Simulation summary

formula; space group; functional; volume [Å³/atom]; measured
N₄Nd₃Pu; P2/c, no. 13; r²SCAN; 16.5; -
Cu₂SbTe₂; P6₃/mmc, no. 194; r²SCAN+rVV10; 22.6; -
AsClSe; P2₁/c, no. 14; r²SCAN+rVV10; 25.9; -
La₂RhSn₈; P4/mmm, no. 123; r²SCAN; 25.8; -
As₄Ni₃PdY₂; P4̄m2, no. 115; r²SCAN; 16.6; -
CH₆GeI₃N₃; P2₁/c, no. 14; r²SCAN+rVV10; 18.1; volume 18.71 Å³/atom (293 K, diffraction)
B₂Ir₅Mg₂W; P4/mbm, no. 127; r²SCAN; 13.4; -
CdGeO₅Sn; C2/c, no. 15; r²SCAN; 12.7; -